First-principles data

InGaMgO$_{4}$ (R3m, #160); HSE06@PBE; theoretical max. energy gap near E$_{F}$: 3.376 eV; theoretical ε(lowest unoccupied) − ε(highest occupied): 3.376 eV
Pb$_{2}$MoWO$_{8}$ (I$\bar{4}$, #82), neutral missing Pb atom (VPb) (site 1 of 2), 24-atom cell; HSE06@PBE; theoretical max. energy gap near E$_{F}$: 2.940 eV; theoretical ε(lowest unoccupied) − ε(highest occupied): 1.146 eV
GeSi$_{2}$ (P$\bar{1}$, #2), neutral Ge-on-Si antisite defect (GeSi) (site 4 of 4), 24-atom cell; GFN1-xTB (tight binding); theoretical max. energy gap near E$_{F}$: 0.362 eV; theoretical ε(lowest unoccupied) − ε(highest occupied): 0.362 eV
BiSbTe$_{3}$, atomically thin sheet; DFT-PBE; theoretical max. energy gap near E$_{F}$: 0.944 eV; theoretical ε(lowest unoccupied) − ε(highest occupied): 0.944 eV
BaBrI, neutral Br vacancy in a sheet, 36-atom cell; DFT-PBEsol; theoretical max. energy gap near E$_{F}$: 3.336 eV; theoretical ε(lowest unoccupied) − ε(highest occupied): 0.885 eV
ordered ZnS$_{0.5}$Se$_{0.5}$ (P$\bar{4}$m2, #115); HSE06@PBE; theoretical max. energy gap near E$_{F}$: 2.733 eV; theoretical ε(lowest unoccupied) − ε(highest occupied): 2.733 eV
tetragonal lead titanate, Cl-for-O substitution (ClO) (next to 1 Ti), 16.7% Cl; PBEsol+U; theoretical max. energy gap near E$_{F}$: 2.107 eV; theoretical ε(lowest unoccupied) − ε(highest occupied): 0.000 eV
K$_{2}$NbBiO$_{6}$ (Fm$\bar{3}$m, #225), Ta-for-Nb substitution (TaNb), 1 in 4; HSE06@PBE (remark: doubtful); theoretical max. energy gap near E$_{F}$: 1.736 eV
HCdOCl (P63mc), Br substituting for Cl, 1 in 8; DFT-PBE; theoretical max. energy gap near E$_{F}$: 2.201 eV; theoretical ε(lowest unoccupied) − ε(highest occupied): 2.201 eV
CaHgGeSe$_{3}$ (P$\bar{6}$, #174); DFT-PBEsol; theoretical max. energy gap near E$_{F}$: 0.675 eV; theoretical ε(lowest unoccupied) − ε(highest occupied): 0.675 eV
Ga$_{2}$AlAs$_{3}$ (P3m1, #156); HSEsol; theoretical max. energy gap near E$_{F}$: 1.262 eV; theoretical ε(lowest unoccupied) − ε(highest occupied): 1.262 eV
Na$_{6}$MgO$_{4}$ (P6$_{3}$mc, #186), neutral Na self-interstitial (Na$_{i}$), 44-atom cell; DFT-PBE; theoretical max. energy gap near E$_{F}$: 1.929 eV; theoretical ε(lowest unoccupied) − ε(highest occupied): 0.000 eV
ScIn$_{2}$AlGa$_{2}$N$_{6}$ (Cm, #8), Se-for-N substitution (SeN) (next to 3 In and 1 Sc), 1 in 18; PW91; theoretical max. energy gap near E$_{F}$: 1.153 eV; theoretical ε(lowest unoccupied) − ε(highest occupied): 0.000 eV
ordered AlP$_{0.75}$As$_{0.25}$ (Pm, #6); WC; theoretical max. energy gap near E$_{F}$: 1.646 eV; theoretical ε(lowest unoccupied) − ε(highest occupied): 1.646 eV
ordered Ge$_{0.125}$Si$_{0.875}$ (P3m1, #156); HSE06@PBE; theoretical max. energy gap near E$_{F}$: 1.039 eV; theoretical ε(lowest unoccupied) − ε(highest occupied): 1.039 eV
Ge$_{5}$Si (P$\bar{3}$m1, #164); hybrid DFT (HSE06); theoretical max. energy gap near E$_{F}$: 0.621 eV; theoretical ε(lowest unoccupied) − ε(highest occupied): 0.621 eV
In$_{2}$Ga$_{3}$AlN$_{6}$ (P3m1, #156), Se-for-N substitution (SeN) (site 3 of 6), 1 in 24; DFT (LDA) (remark: doubtful); theoretical max. energy gap near E$_{F}$: 0.549 eV
MgHgZnTe3 (Imm2), Cl substituting for Te (next to 2 Hg and 2 Zn), 6.67% Cl; DFT-PBEsol; theoretical max. energy gap near E$_{F}$: 0.761 eV; theoretical ε(lowest unoccupied) − ε(highest occupied): 0.000 eV
SbSeI (Pnma), Pb substituting for Sb, 25% Pb; DFT (LDA); theoretical max. energy gap near E$_{F}$: 1.117 eV; theoretical ε(lowest unoccupied) − ε(highest occupied): 0.000 eV; vs lab value: undoped SbSeI (Pnma): band gap = 1.66 eV
stannite CuZn2GaSe4 (I-42m), neutral Ga-on-Cu antisite, 32-atom cell; DFT-PBEsol; theoretical max. energy gap near E$_{F}$: 0.289 eV; theoretical ε(lowest unoccupied) − ε(highest occupied): 0.000 eV
MgSc$_{2}$GeO$_{6}$ (P2$_{1}$/c, #14); hybrid DFT (HSE06); theoretical max. energy gap near E$_{F}$: 6.312 eV; theoretical ε(lowest unoccupied) − ε(highest occupied): 6.312 eV
BaSrHf2O6 (#44), F_O defect (site 2 of 3), x_F = 16.7%; hybrid DFT (HSE06); theoretical max. energy gap near E$_{F}$: 4.975 eV; theoretical ε(lowest unoccupied) − ε(highest occupied): 0.000 eV
ordered Mg$_{0.375}$Zn$_{0.625}$Te (Pmm2, #25); DFT-PBE; theoretical max. energy gap near E$_{F}$: 1.731 eV; theoretical ε(lowest unoccupied) − ε(highest occupied): 1.731 eV
nickel oxide (R$\bar{3}$m, #166), Sb-for-Ni substitution (SbNi), 1 in 14; PBE0 (remark: doubtful: the moment doesn't fit the electron count, so bands are partly filled on this k-mesh); theoretical max. energy gap near E$_{F}$: 2.565 eV; theoretical ε(lowest unoccupied) − ε(highest occupied): 0.000 eV; total spin moment per cell: 1.75 μ_B; largest single-site spin moment (m$_{max}$): 1.654 μ_B; vs lab value: undoped NiO (R-3m): band gap = 4.0 eV (powder, O K-edge x-ray emission and absorption)